Computed values

monoclinic wolframite-type CuWO$_{4}$ by LDA (remark: not the ground state; doubtful) -> V/N 10.3 Å³/atom; vs expt.: CuWO4 (P-1): volume 11.02 Å³/atom (diffraction)